CuSnO3 in R32 | DFT (LDA) | net spin moment: 0.20 Bohr magnetons per atom
Ni₃NF₁₂ in Im3̄m, No. 229 | DFT-r2SCAN | net spin moment: 0.29 Bohr magnetons per atom
Ni₃CoB₂ in Fmm2, No. 42, under biaxial strain of -0.75% in the (001) plane | DFT (LDA) | net spin moment: 0.08 Bohr magnetons per atom
PbAgCoFe in F4̄3m, No. 216, pressurized to 12 GPa | DFT-PBEsol | net spin moment: 1.01 Bohr magnetons per atom
Al₂CoNb in P4/mmm, No. 123, opposite spins on successive (110) layers | DFT-PBEsol | net spin moment: 0.00 Bohr magnetons per atom
Cd₂MnDy₄Li in R3̄m, No. 166 | DFT-PBE | net spin moment: 2.74 Bohr magnetons per atom
Fe₂Pb₃Si₄O₁₄ in P321, No. 150 | DFT-r2SCAN | net spin moment: 0.00 Bohr magnetons per atom
Cr₂OSBr₂ in Pmm2, No. 25 | LDA+U | net spin moment: 1.00 Bohr magnetons per atom
RuCoSi2 in P21, -3% biaxial strain in the (001) plane, other dimensions held | DFT-PBEsol | net spin moment: 0.00 Bohr magnetons per atom
brezinaite (Cr₃S₄) | DFT-PBEsol (remark: not the ground state) | net spin moment: 1.35 Bohr magnetons per atom
MnSb₂F₁₂ in P1̄, No. 2 | DFT-HSE06 | net spin moment: 0.33 Bohr magnetons per atom
NiCo₅Nb₂Ti₂ in P4/mmm, No. 123 | DFT-PBE | net spin moment: 0.42 Bohr magnetons per atom
Fe2SbPSe6, sheet | DFT (LDA) | net spin moment: 0.16 Bohr magnetons per atom
Mn2Co5Pt in P4/mmm | LAK | net spin moment: 2.03 Bohr magnetons per atom
VTi₂S₄Se₂ in P3m1, No. 156, under biaxial strain of -3% in the (0001) plane | PBE+D3(BJ) | net spin moment: 0.07 Bohr magnetons per atom
NbNi3P2 in Pm | DFT-PBE | net spin moment: 0.00 Bohr magnetons per atom
VNiLiO₄ in Cmcm, No. 63, applied [010]–[100] shear of +3.6% | DFT-PBE | net spin moment: 0.29 Bohr magnetons per atom
NiPtGd₂P₂ in Pmc2₁, No. 26 | PBE+U | net spin moment: 2.40 Bohr magnetons per atom
Fe3Co8Pd in P2/m, -1% biaxial strain in the (010) plane | DFT-PBEsol | net spin moment: 1.72 Bohr magnetons per atom
VWS₃Se in P3m1, No. 156, uniaxially strained by +1% along [112̄0] | DFT (LDA) | net spin moment: 0.11 Bohr magnetons per atom
CoNaF₄ in Cmmm, No. 65, under biaxial strain of -1.5% in the (001) plane | DFT-PBEsol | net spin moment: 0.67 Bohr magnetons per atom
L10 FeNi in P4/mmm, No. 123, under biaxial strain of +2% in the (001) plane | DFT-r2SCAN | net spin moment: 1.77 Bohr magnetons per atom; vs expt.: unstrained FeNi (alloy, Fm-3m): saturation moment per atom = 1.64 μB (magnetic induction)
SnCdCu₂O₄ in P3̄m1, No. 164, under biaxial strain of +3.6% in the (0001) plane | WC | net spin moment: 0.00 Bohr magnetons per atom
Pt₂Fe in I4/mmm, No. 139 | MS2 | net spin moment: 1.23 Bohr magnetons per atom